Q: What does GGA-PBE give for hexagonal NbTiN2 (11-20) in No. 187 (slab thickness = 8.7 Å) (remark: doubtful: it includes the strain energy of another functional's geometry)?
A: The surface formation energy is 2.61 J/m².

Experiment gives BN (cubic, F-43m) an electron affinity of -0.3 eV.
Q: What does optB86b-vdW give for an isolated sheet of r-boron nitride in No. 160 (1L)?
A: The E_vac − E_CBM is 1.73 eV.

Q: What does GGA-PBEsol give for the (010) surface of CoNiGeSi in Pmc21 (11.7 Å film)?
A: The work function Φ is 4.35 eV.

In the lab, Cd0.5Zn0.5S0.5Se0.5 (wurtzite, P63mc) shows a band gap of 2.43 eV (film, 300 K, optical transmission).
Task: estimate the GGA-PBE result for a neutral Cd-on-Zn antisite defect (next to 1 S and 3 Se) in trigonal ZnCdSSe in No. 156 (32-atom host supercell).
Answer: computed largest energy gap near the Fermi level 0.733 eV and computed HOMO-LUMO gap 0.733 eV

Q: What does r2SCAN meta-GGA give for the (110) face of tetragonal AlTaO4 (aluminium tantalate) in No. 109 (slab thickness = 6.9 Å)?
A: The E_vac − E_CBM is 4.42 eV.

Q: What does PET-MAD-S 1.6 (machine-learned potential) give for C at the B position (site 2 of 3) in hP12-tungsten diboride in No. 194 (1-in-32 replacement)?
A: The energy of substitution is 2.68 eV.

Task: estimate the PET-OMAD-S (machine-learned potential) result for tetragonal ordered Si1.5Ge0.5C in No. 119 (remark: without LO-TO splitting).
Answer: ω_max(Γ) 734 cm^-1

Q: What does GGA-PBE give for the (001) surface of LiAlO2 in P41212 (6.3 Å film)?
A: The E_vac − E_VBM is 6.44 eV.

Task: estimate the GGA-PBE result for rock-salt tin monophosphide (001) in No. 225 (slab thickness = 22.4 Å).
Answer: work function Φ 4.26 eV

Task: estimate the SCAN result for triclinic ordered Ge0.25Si0.75 in No. 1.
Answer: computed largest energy gap near the Fermi level 0.777 eV and computed HOMO-LUMO gap 0.777 eV

In experiments on undoped ZrSSe (alloy, P-3m1), the band gap is 1.32 eV (optical absorption).
Task: estimate the DFT-LDA result for a neutral S vacancy in ZrSSe in P3m1 (27-atom cell).
Answer: computed largest energy gap near the Fermi level 0.851 eV and computed HOMO-LUMO gap 0.000 eV

Q: What does GGA-PBEsol give for tetragonal Zn3CuNi2 in No. 123?
A: The unit-cell parameter a is 2.676 angstrom, the cell length c is 9.895 angstrom, the D_calc is 8.837 g/cc, the mean nearest-neighbour distance is 2.496 angstrom and the smallest interatomic separation is 2.482 angstrom.

Task: estimate the PBE0@PBE result for trigonal Sn2K2AsSb (11-20) in No. 156 (slab thickness = 4.3 Å).
Answer: computed electronic band gap 1.86 eV

Task: estimate the GGA-PBEsol result for Bi substituting for W (site 1 of 7) in TaW7N8 in Pm (1 in 14) (remark: doubtful: the cell isn't fully relaxed).
Answer: electronic density of states near the Fermi level (within about 0.4 eV) 0.327 states/eV per atom

Q: What does r2SCAN meta-GGA give for orthorhombic perovskite calcium ruthenium trioxide (100) (slab thickness = 11.1 Å)?
A: The surface formation energy is 1.43 J/m².

Q: What does HSEsol give for orthorhombic SnHfO4 (010) in No. 30 (slab thickness = 9.8 Å)?
A: The E_vac − E_VBM is 8.81 eV.

Q: What does GGA-PBE give for tetragonal AgPdMg2 in No. 123?
A: The electronic density of states near the Fermi level (within about 0.4 eV) is 0.350 states/eV per atom.

When bulk GeO2 (rutile, P42/mnm) is measured, the band gap is 4.6 eV (single crystal, spectroscopic ellipsometry).
Q: What does HSE06@PBE give for rutile germanium oxide (110) (slab thickness = 9.4 Å)?
A: The computed E_g (direct) is 2.920 eV.

Q: What does DFT-LDA give for the (010) surface of W2GeSi3 in Amm2 (9.1 Å film)?
A: The work function Φ is 4.64 eV.

Q: What does RPBE give for a neutral Al vacancy in tetragonal Al2Mg in No. 139 (27-atom host supercell)?
A: The electronic density of states near the Fermi level (within about 0.4 eV) is 0.438 states/eV per atom.

Q: What does r2SCAN meta-GGA give for a neutral Hf vacancy in a sheet of SnHfS2Se2 (36-atom host supercell, chemical potentials taken from the elemental phases) (remark: doubtful: it includes the strain energy of another functional's geometry)?
A: The defect formation enthalpy ΔH_f is 6.73 eV.

Task: estimate the TPSS result for the (001) surface of rock-salt AgCl in Fm-3m (16.3 Å film) (remark: doubtful: it includes the strain energy of another functional's geometry).
Answer: surface formation energy 0.10 J/m²

Task: estimate the GGA-PBEsol result for the (110) surface of MnFePtCo in P4mm (4.0 Å film).
Answer: mean nearest-neighbour distance 2.422 angstrom, separation of the film's two opposite outermost atomic planes 2.088 angstrom and smallest interatomic separation 2.300 angstrom

Q: What does SevenNet-0 (machine-learned potential) give for Br substituting for Se (next to 3 Bi) in a sheet of Bi3SbSe3Te3 (1 in 6)?
A: The energy of substitution is -0.54 eV.